BiOsWO7 [P21, monoclinic] by HSE06 => calculated band gap 1.7 eV
Li2HgSnSe4 [Pmn21, orthorhombic] by r2SCAN+rVV10 => calculated band gap 1.4 eV; vs measured: band gap 1.93 eV (single crystal)
Sr2Cu3Co2N3 [P42/mmc] by r²SCAN => calculated band gap 0.0 eV
Cu3GaO3 [Amm2, orthorhombic], without spin polarization by r2SCAN+U => calculated band gap 0.0 eV
Cs2Te [Fm-3m, cubic] by HSE06 => calculated band gap 2.6 eV; vs measured: Cs2Te (Pnma): band gap 3.2 eV (p-type)
CaC2 [P2, monoclinic] by r2SCANh => calculated band gap 1.6 eV
ScZrFe3Ru [R3m, rhombohedral] by PBEsol => calculated band gap 0.0 eV
CoMnFeCrN4 [I-4, tetragonal] by r²SCAN => calculated band gap 0.0 eV
cubic LiI by r²SCAN => calculated band gap 5.0 eV; vs measured: optical gap 5.94 eV (lowest exciton peak)
CaSbAs2 [P-1, triclinic] by r2SCAN+rVV10 => calculated band gap 0.0 eV
Mg3Sb2As4 [R-3m, rhombohedral] by r2SCAN+rVV10 => calculated band gap 0.0 eV
ZnAl2Se4 [I-4] by DD-RSH-CAM with spin-orbit coupling => calculated band gap 3.8 eV; vs measured: band gap 3.68 eV (single crystal, 10 K, direct, from A exciton series limit, E||c, excitonic reflection spectra)
La2ScGa [I4/mmm, tetragonal] by r²SCAN => calculated band gap 0.0 eV
GaHf2O4 [Imm2, orthorhombic] by r²SCAN => calculated band gap 0.0 eV
Li2Y2FeS5 [P21/m, monoclinic] by r²SCAN => calculated band gap 0.5 eV
MnWO4 [I41md, tetragonal] by r2SCAN+U => calculated band gap 1.8 eV
LiNiPd2 [P4/mmm, tetragonal] by PBEsol => calculated band gap 0.0 eV
Si3PS [C2/m, monoclinic] by r2SCAN+rVV10 => calculated band gap 0.5 eV
AlMo2N5 [P2/c] by r²SCAN => calculated band gap 1.3 eV
As16O41 [P1] by HSE06 => calculated band gap 3.1 eV
AlZr3N5 [C2/m, monoclinic] by r²SCAN => calculated band gap 1.2 eV
CeMnCl6 [P2/c, monoclinic] by HSE06 => calculated band gap 2.0 eV
SrCd2Te2O7 [C2] by HSE06 => calculated band gap 3.9 eV
CoNiB [Pnma, orthorhombic] by r²SCAN => calculated band gap 0.0 eV